Computed values

Calculations on B4C (Cm) with DFT-r2SCAN yield an average volume per atom of 7 Å^3/atom.
With r²SCAN+rVV10, we obtain for CrMnZnTe3 (Pm, no. 6) an average volume per atom of 25 Å^3/atom.
Calculations on Ta5ZrC2 (Pm, no. 6) with DFT-r2SCAN yield a net spin moment of 0.0 Bohr magnetons per atom.
Calculations on Al2Co4MoHf (P4/mmm, no. 123) with DFT-r2SCAN yield a largest atomic magnetic moment of 1.17 μB, a saturation magnetic polarisation Js of 0.44 T, a magnitude of the spin polarization at the Fermi level of 97 % and a lowest energy among non-FM spin configurations, referenced to FM of 110 meV per magnetic atom.
Calculations on MoBa3S6 (P1, no. 1) with DFT-r2SCAN yield a mass per unit volume of 4.05 g/cm^3, a signed distance to the hull of all other phases (positive above) of 63 meV/atom and an atomization energy per atom of 4.65 eV per atom.
With DFT-r2SCAN, we obtain for CrZn2 (P63/mmc) a theoretical band gap Eg of 0.0 eV.
With r²SCAN+U, we obtain for CoZnB2O5 (C2/c, no. 15) an average volume per atom of 10 Å^3/atom.
With DFT-r2SCAN, we obtain for Mn2FeCuN (P4/mmm) (remark: the magnetic order is undecided) a largest atomic magnetic moment of 3.15 μB, a saturation magnetic polarisation Js of 1.93 T, a magnitude of the spin polarization at the Fermi level of 43 % and a lowest energy among non-FM spin configurations, referenced to FM of 4 meV per magnetic atom.
Calculations on GdIBr (P63mc, no. 186) with DFT-HSE06 yield a theoretical lowest direct bandgap of 1.47 eV.
Calculations on Sc2Se3O9 (R3m, no. 160) with DFT-HSE06 yield a theoretical band gap Eg of 4.2 eV.
With r²SCAN+DMFT at 600 K with a fixed double counting, paramagnetic, we obtain for W5MnIr6 (Pmm2) (double counting: fixed, bands: r2scan, kelvin: 600) a DMFT bandgap Eg in the PM phase of 0.0 eV, a DMFT mass enhancement of 1.31, a DMFT electronic specific heat coefficient per formula unit of 21.6 mJ/(mol K²), a DMFT persistent local moment of 1.00 μB and an instantaneous on-site magnetic moment m_inst (DMFT) of 2.35 μB.
With r²SCAN+rVV10, we obtain for Mo2Cu2S5 (P312, no. 149) a net spin moment of 0.0 Bohr magnetons per atom.
With DFT-r2SCAN, we obtain for ReOsCN3 (P21, no. 4) a shear elastic modulus of 237 GPa and a Young's modulus E of 588 GPa.
Calculations on Mo2Mn4Al3C3 (Cmcm) with DFT-r2SCAN yield a ΔEf of -0.2 eV per atom.
Calculations on YBO3 (R-3c) with DFT-r2SCAN yield an average volume per atom of 12 Å^3/atom. Measurements on YBO3 (Cmcm) find a volume of 10.89 Å³/atom (diffraction).
Calculations on Zr2SnO6 (P-1) with r²SCAN+rVV10 yield a theoretical band gap Eg of 2.4 eV.